CHGNet 0.3.0 (machine-learned potential) run on Sr2TiMoO6 [P4/mmm] finished: min. optical phonon freq. at Γ (imag. as negative) = -102.4 cm-1
LDA (VWN) run on Ni1 Sb1 Te4 [No. 10], +1.6% (010) biaxial strain, out-of-plane dimension fixed finished: electronic density of states near the Fermi level (within about 0.2 eV) = 0.599 states/eV per atom
LDA run on LaYSc2O6 [Cm] finished: volume = 12.7 A^3/atom
MACE-MPA-0 (machine-learned potential) run on Lu1 O3 Sc1 [No. 164] finished: min. optical phonon freq. at Γ (imag. as negative) = 68.91 cm-1
PBE+D3 run on PbFCl-type SrFCl finished: computed lowest direct band-gap energy E_dir = 5.922 eV
PBEsol run on vanadium dioxide(R), AFM, alternating (101) planes finished: calculated density = 4.804 g cm⁻³, mean nearest-neighbour distance = 1.897 Å; vs expt.: VO2 (C4 (rutile type), P42/mnm): density 4.65 g/cm³
PBEsol run on In1 N2 Sc1 [No. 123] (remark: doubtful) finished: static dielectric constant κ = 62.4
r2SCAN run on Be2CuZnAl2 [Pm] finished: electronic density of states near the Fermi level (within about 0.4 eV) = 0.229 states/eV per atom
PET-MAD-S 1.6 (machine-learned potential) run on As1 Ga1 In1 P1 [No. 160], (0001)-plane biaxial strain: +0.75% finished: min. optical phonon freq. at Γ (imag. as negative) = 60.54 cm-1
rVV10 run on C9 Si7 [No. 25], at a pressure of 2 GPa finished: electronic density of states near the Fermi level (within about 0.4 eV) = 0.070 states/eV per atom
TPSS run on Cr3 Pt1 [No. 194] (remark: doubtful: it includes the strain energy of another functional's geometry) finished: ΔE relative to Pm-3n = 13.85 meV atom⁻¹
GW (G₀W₀@PBE) run on Al1 Ga1 N2 [No. 156] finished: computed E_gap = 3.84 eV
r2SCAN run on Al2 Ti1 [No. 65], uniaxial strain ∥ [010]: -1% finished: electronic density of states near the Fermi level (within about 0.2 eV) = 0.397 states/eV per atom, E_strained − E_unstrained = 0.963 meV atom⁻¹, uniaxial stress σ (positive in tension) = -1.957 GPa
PBEsol run on In2 Tl1 [No. 191] (remark: doubtful) finished: electronic density of states near the Fermi level (within about 0.2 eV) = 0.509 states/eV per atom, mean magnitude of the group velocity on the Fermi surface = 9.836 10⁵ m/s
MS2 run on Bi2O2Se (bismuth oxyselenide) [No. 139], uniaxial strain ∥ [001]: -2.4% finished: volume = 18.1 A^3/atom; vs expt.: unstrained Bi2O2Se (I4/mmm): volume 18.49 Å³/atom (diffraction)
PBE run on MnS2 (manganese disulfide) [No. 62] finished: electronic density of states near the Fermi level (within about 0.4 eV) = 0.367 states/eV per atom, highest spin moment of any atom = 2.561 μ_B; vs expt.: MnS2 (pyrite, Pa-3): ordered moment 5 μB (for Mn)